First-principles data

Task: estimate the r²SCAN result for Co2GaAl4 (Cmcm).
Answer: energy relative to competing phases 18 meV atom⁻¹, cohesive energy 4.17 eV per atom and D(EF) 0.13 per eV per atom

In the lab, SrPtCd (Pnma) shows a volume of 24.41 Å³/atom (298 K, diffraction).
Task: estimate the GGA-PBE result for SrPtCd (Pnma).
Answer: mean atomic volume 25 Å³ per atom

Task: estimate the r²SCAN result for LiCdTl (I4mm).
Answer: magnetic moment 0.0 μB per atom

Task: estimate the HSE result for Cs19K5Sn24 (F-43m).
Answer: theoretical bandgap 1.0 eV